r²SCAN gives intermetallic Ti2Pt3 in #63 a mean atomic volume of 15.6 Å³/atom.

PBEsol gives intermetallic TiTaReAu in #129 a mean atomic volume of 16.2 Å³/atom.

r²SCAN predicts that intermetallic Ti2MoCr in #51 has a mean atomic volume of 15.5 Å³/atom.

r²SCAN predicts that NaGeRuO5 in C2/c has a mean atomic volume of 11.9 Å³/atom.

r²SCAN predicts that KNaBaSrIr6Ge6 in #99 has a mean atomic volume of 21.1 Å³/atom.

r²SCAN gives bismuth(III) phosphate in #157 a mean atomic volume of 13.8 Å³/atom. In experiments on BiPO4 (P21/m), the volume is 13.44 Å³/atom (diffraction).

r²SCAN+rVV10 gives the zinc tin selenide ZnSnSe2 in #31 a mean atomic volume of 24.9 Å³/atom.

r²SCAN predicts that the titanium tungsten carbide Ti2W2C3 in #166 has a mean atomic volume of 11.1 Å³/atom.

r²SCAN gives manganese disilicide in #12 a mean atomic volume of 12.5 Å³/atom.

r²SCAN+rVV10 predicts that La2SnO4 in P31 has a mean atomic volume of 19.3 Å³/atom.

r²SCAN+rVV10 predicts that the zinc chromium zirconium selenide ZnCr2ZrSe6 in #8 has a mean atomic volume of 22.2 Å³/atom.

r²SCAN predicts that Ca3Ag4Au3 in P21/m has a mean atomic volume of 21.5 Å³/atom.